Crystal; Space group; Case; measured; Functional; Remark; Result
ScTaO4; I-4m2; -; -; DFT (PBEsol); -; "transverse elastic wave velocity in the polycrystal 3.007 km s⁻¹; Debye temperature from elastic constants 427.9 K"
Al2InSc3N6; Pmmm; -; -; DFT (PBEsol); doubtful; "average high-frequency dielectric constant 10.17; long-wavelength index of refraction (isotropic average) 3.190"
Hf3Te2Se; R32; -; -; r²SCAN+SOC; -; enthalpy of formation -0.90 eV atom⁻¹
Al3In5P5As3; P3m1; -; -; r2SCAN meta-GGA; -; V/N 24.7 A^3/atom
ZnCu2GeS3Te; Cm; +1.5% shear deformation between [001] and [010]; -; SevenNet-l3i5+D3(BJ) (machine-learned potential); -; "energy relative to the unstrained structure 0.309 meV atom⁻¹; shear stress τ 0.331 GPa"
Rh3PdTi4La2; Amm2; -; -; DFT (PBEsol); doubtful: it relaxed to a cell whose proportions differ from the given one's by over 8%; "vL (polycrystal) 4.667 km s⁻¹; transverse elastic wave velocity in the polycrystal 2.087 km s⁻¹; Debye temperature from elastic constants 260.3 K"
Al7Pt; P-1; -; -; SCAN; -; density of states N(E) averaged over approximately EF ± 0.2 eV 0.317 states/eV per atom
Mg5SSe4; I4/mmm; -0.75% isotropic strain within the (001) plane; -; PET-OMat-S (machine-learned potential); -; V/N 20.1 A^3/atom
NiRhHg3Mg; C2/m; under 8 GPa; -; r2SCAN meta-GGA; -; V/N 18.6 A^3/atom
ZrAg2P2; P-3m1; -; -; WC; without LO-TO splitting; highest phonon wavenumber at q = 0 (without LO–TO splitting) 296 cm⁻¹
VRb2I3F; Immm; -; -; HSE06 hybrid DFT; -; maximum site-projected spin moment 2.458 μ_B
Al2HgSe4; P-42m; -; -; B1WC; -; calculated Eg^dir 2.129 eV
GaPbTlF6; P3; -; -; DFT (PBEsol); -; average electron effective mass 0.69 m0
Ag2SiSe3; P21/c; using the Ag2SiS3 cell parameters; -; r2SCAN meta-GGA; -; frequency of the lowest Γ-point optical mode (negative values denote imaginary frequencies) 17.89 cm⁻¹
cadmium silicon phosphide chalcopyrite; -; -1% isotropic strain within the (100) plane; -; r2SCAN meta-GGA; -; V/N 21.0 A^3/atom
TiTa2SiC4; P3m1; -; -; DFT (PBEsol); -; frequency of the lowest Γ-point optical mode (negative values denote imaginary frequencies) 59.73 cm⁻¹
Pt2ScYMg; I-4m2; (001) plane strained biaxially by +1.5%, remaining dimensions unchanged; -; HSE06 hybrid DFT; without LO-TO splitting; highest phonon wavenumber at q = 0 (without LO–TO splitting) 331 cm⁻¹
Ag2IrMg6; P-3m1; -; -; DFT (PBEsol); -; room-temperature resistivity 9.3 μΩ·cm
NaLiSc2Te4; I-4; on the lattice of NaLiGa2Te4; -; DFT (PBEsol); -; frequency of the lowest Γ-point optical mode (negative values denote imaginary frequencies) 21.80 cm⁻¹
IrAl2; Immm; -; -; HSE06 hybrid DFT; -; frequency of the lowest Γ-point optical mode (negative values denote imaginary frequencies) 173.9 cm⁻¹
LaKO2; R-3m; under 7.5 GPa; LaKO2 (R-3m) at ambient pressure: volume 18.49 Å³/atom (diffraction); AM05; -; V/N 16.8 A^3/atom
SnPtS2Se; C2/m; -; -; HSE06 hybrid DFT; doubtful: it includes the strain energy of another functional's geometry; enthalpy of formation -0.43 eV atom⁻¹
InScN2; I41/amd; under 2.5 GPa; -; r2SCAN meta-GGA; -; "frequency of the lowest Γ-point optical mode (negative values denote imaginary frequencies) 148.0 cm⁻¹; direction-averaged lattice contribution to the thermal conductivity at room temperature 16.06 W/m-K; κ_lat ⊥ c at room temperature 16.47 W/m-K; κL along the c axis at room temperature 15.25 W/m-K; average lattice thermal conductivity of the isotopically pure crystal at room temperature 16.08 W/m-K"
Al3Fe2Ca; P4/mmm; +3.38% shear deformation between [110] and [001]; -; r2SCAN meta-GGA; -; "average distance from each atom to its closest neighbor 2.628 Å; shortest bond length from Ca to its first coordination sphere 3.108 Å; maximum distance from Ca to its first-shell neighbors 3.270 Å"
PtCo3N; Pm-3m; -; -; r2SCAN meta-GGA; doubtful; enthalpy of formation -0.06 eV atom⁻¹
Si3CSn2; Imm2; +1.5% isotropic strain within the (100) plane; -; HSE06 hybrid DFT; -; "density of states N(E) averaged over approximately EF ± 0.2 eV 0.087 states/eV per atom; energy relative to the unstrained structure 5.446 meV atom⁻¹; mean in-plane stress σ∥ (positive = tensile) 2.778 GPa"
SrCaNCl; R-3m; -; -; r2SCAN meta-GGA; -; relative total energy (P63mc phase taken as zero) -4.76 meV atom⁻¹
Bi5Al2Ga3; C2; -; -; PET-OMat-S (machine-learned potential); -; enthalpy of formation 0.07 eV atom⁻¹
BaCa3Te4; P4/mmm; -; -; vdW-DF-cx; doubtful: it includes the strain energy of another functional's geometry; enthalpy of formation -1.68 eV atom⁻¹
RuPtTi2Si2; Pmn21; -; -; MACE-MPA-0 (machine-learned potential); -; frequency of the lowest Γ-point optical mode (negative values denote imaginary frequencies) 89.49 cm⁻¹
B5N2P2As; Cm; -; -; HSE06 hybrid DFT; doubtful; directionally averaged hole effective mass (harmonic mean) 0.328 m0
YIn2Si2; I4/mmm; -; -; PET-MAD-S 1.6 (machine-learned potential); -; enthalpy of formation -0.09 eV atom⁻¹